How well do first-principles methods describe Mg2Pt (I4/mcm)?

Lattice constant c
- calculated, DFT (r2SCAN): 5.645 Å
- expt.: 5.621 Å (cell quoted from ICSD entry 245120)

Formation energy
- calculated, DFT (PBE): -0.698 eV/atom
- calculated, TPSS: -0.643 eV/atom
- calculated, SevenNet-l3i5 (machine-learned potential): -0.691 eV/atom
- calculated, BEEF-vdW: -0.669 eV/atom
- calculated, DFT (PBEsol): -0.671 eV/atom
- calculated, the RPA on formation and cohesion (on PBEsol's orbitals): -0.7 eV/atom
- calculated, DFT (r2SCAN): -0.739 eV/atom
- calculated, r2SCAN+rVV10: -0.698 eV/atom
- calculated, PET-OMAD-S (machine-learned potential): -0.661 eV/atom
- calculated, r2SCAN+SOC: -0.719 eV/atom
- expt.: -195.6 kJ/mol, or -0.6758 eV/atom (formation enthalpy, powder, 298 K, solution calorimetry in tin)
- expt.: -196 kJ/mol, or -0.676 eV per atom (formation enthalpy, at 298 K, by solution calorimetry)

Lattice constant a
- calculated, DFT (r2SCAN): 6.315 Å
- expt.: 6.334 Å (cell quoted from ICSD entry 245120)